MnCa₄O₅ in R3̄m | hybrid DFT (HSE06) | calculated least direct gap: 4.31 eV | density: 3.73 g/cm³
FeSbO₄ (iron antimonate) in Cmm2 | r2SCAN+U | density: 6.02 g/cm³ | energy above competing phases: 7 meV/atom [experiment: FeSbO4 (rutile, P42/mnm): density 6 g/cm³ (powder)]
VNbRb₂Br₆ in P3̄m1 | r2SCAN+rVV10 | largest atomic moment: 2.39 μB | magnetisation: 0.00 T | lead of parallel spins over the best other order: -248 meV per magnetic atom
NiMn₃Si in Cm | DFT (r2SCAN) | volume: 12.5 Å³ per atom
V₂Rb₂HCl₅ in Amm2 | r2SCAN+U+rVV10 | density: 3.04 g/cm³
PtRh₃Ba₂P₄ in C222 | DFT (r2SCAN) | density: 7.47 g/cm³ | energy above competing phases: 79 meV/atom | cohesive energy: 4.98 eV/atom | states at Fermi level: 0.86 per eV per atom
NaNbO3 in Pm-3m | DFT-PBE | shear modulus: 103 GPa | Young's modulus: 261 GPa
Co₂O₅P in P1̄ | r2SCAN+U | formation energy: -1.78 eV per atom
AlTlMn₂Zr₂ in Cmcm | DFT (r2SCAN) | net magnetic moment: 0.00 μB per atom
Al₆Zn₄S₁₃ in I4̄3m | r2SCANh | net magnetic moment: 0.00 μB per atom
ReSCl in C2/m | DFT-PBE | volume: 31.0 Å³ per atom
NpIrPtGaSi in Cmme | DFT (r2SCAN) | net magnetic moment: 0.00 μB per atom
IrSrLi in Pnma | DFT (r2SCAN) | net magnetic moment: 0.00 μB per atom
AuMgLaP₂ in P3m1 | hybrid DFT (HSE06) | calculated band gap: 0.84 eV
InRhTm in P6̄2m | DFT-PBE (remark: 4f moments left out) | net magnetic moment: 0.00 μB per atom
LuI₃ (lutetium iodide) in P6₃/mmc | HSE06+D3 | volume: 43.7 Å³ per atom
LiMnVO4F in P-1 | r2SCAN+U | volume: 11.9 Å³ per atom
RhFe₂B in Cmcm | DFT (r2SCAN) (remark: the magnetic order is undecided) | net magnetic moment: 0.00 μB per atom
Mo₂VCsO₈ in P3̄m1 | DFT-PBE | formation energy: -2.16 eV per atom
BaSi (barium monosilicide) in Cmcm | r2SCAN+rVV10 | formation energy: -0.56 eV per atom [experiment: formation enthalpy -100.2 kJ/mol (powder, Knudsen effusion vapour pressures)]
perovskite VNaF₃ | r2SCAN+U | calculated band gap: 2.63 eV
PdCsF₄ in Imma | DFT (r2SCAN) | density: 4.98 g/cm³ | energy above competing phases: 32 meV/atom | cohesive energy: 3.47 eV/atom
FeCr₃Ta₂ in R3̄m | DFT-PBEsol | volume: 13.2 Å³ per atom
Tl₂MgC₂O₆ in R3̄m | the RPA on the volume (on PBE's orbitals) | volume by the RPA: 14.10 Å³ per atom